Formula & Space group & Case & measured & Functional & Remark & Result \\
\hline
Ti$_3$NbP$_5$ & P-3m1 & - & - & r²SCAN+rVV10 & - & crystallographic density D$_x$ 4.63 g/cm^3; decomposition energy ΔE$_d$ (compound minus competing phases) 47 meV/atom; cohesive energy (E$_{coh}$) 5.47 eV atom⁻¹; density of states at the Fermi energy 0.37 per eV per atom \\
Sc$_5$Pt$_2$Sb & I4/mcm & non-spin-polarized & - & r2SCAN & - & crystallographic density D$_x$ 7.25 g/cm^3; cohesive energy (E$_{coh}$) 5.30 eV atom⁻¹; density of states at the Fermi energy 0.645 per eV per atom \\
AgInS$_2$ & R-3m & - & - & r2SCAN & - & proportion of the positive part of the thermal expansion coefficient α at 300 K cancelled by phonons with Grüneisen parameter γ < 0, from the r2SCAN functional 0.00 % \\
Fe$_5$N & P2/m & - & - & r2SCAN & - & crystallographic density D$_x$ 7.33 g/cm^3; decomposition energy ΔE$_d$ (compound minus competing phases) 18 meV/atom; cohesive energy (E$_{coh}$) 4.74 eV atom⁻¹; density of states at the Fermi energy 0.46 per eV per atom \\
CsPN$_2$ & C2/c & - & - & HSE06 & - & atomic volume 20 Å³ per atom \\
CoRh$_2$ & R-3m & - & - & r2SCAN & the magnetic order is undecided & maximum magnetic moment on an individual atom 2.09 μ_B; magnetic polarization J 0.00 T; absolute spin polarisation at the Fermi level 0.00 %; E(lowest non-FM order) − E(FM) -2 meV per magnetic atom \\
Hg$_4$Po$_3$Te(100) surface & P-43m & alternative termination & - & r²SCAN+rVV10 & - & γ$_{surf}$ 0.8 J/m² \\
GaAlO3 & R3m & - & GaAlO3 (alloy, R-3c): band gap 6.45 eV (film, XPS energy-loss onset) & r2SCAN & - & calculated energy gap 3.8 eV \\
LaSc$_3$Si$_3$ & Cmcm & - & - & r2SCAN & - & magnetization M 0.0 Bohr magnetons per atom \\
Mg$_4$SnO$_5$ & I4/mmm & - & - & r²SCAN+rVV10 & - & crystallographic density D$_x$ 4.51 g/cm^3; decomposition energy ΔE$_d$ (compound minus competing phases) 88 meV/atom; cohesive energy (E$_{coh}$) 5.12 eV atom⁻¹ \\
MgAl2TeSe3 & P2/m & - & - & HSE06 & - & calculated energy gap 2.2 eV \\
Ga$_2$TeF$_4$ & P2$_1$/c & - & - & r²SCAN+rVV10 & - & crystallographic density D$_x$ 4.74 g/cm^3; decomposition energy ΔE$_d$ (compound minus competing phases) 65 meV/atom; cohesive energy (E$_{coh}$) 4.00 eV atom⁻¹ \\
clinopyroxene NaTiSi$_2$O$_6$ & - & - & volume 10.95 Å³/atom (298 K, diffraction) & r2SCAN & - & atomic volume 11 Å³ per atom \\
Cs$_8$MoAs$_{14}$S$_4$ & C2 & - & - & r²SCAN+rVV10 & - & crystallographic density D$_x$ 3.75 g/cm^3; decomposition energy ΔE$_d$ (compound minus competing phases) 37 meV/atom; cohesive energy (E$_{coh}$) 3.14 eV atom⁻¹ \\
Na$_3$Os$_3$Mo$_5$O$_{24}$ & R3 & - & - & r²SCAN+U & the magnetic order is undecided & maximum magnetic moment on an individual atom 0.75 μ_B; magnetic polarization J 0.03 T; absolute spin polarisation at the Fermi level 9 %; E(lowest non-FM order) − E(FM) -39 meV per magnetic atom \\
CsRbKAuPb$_3$Sn(101) surface & Pc & - & - & r2SCAN & - & γ$_{surf}$ 0.2 J/m² \\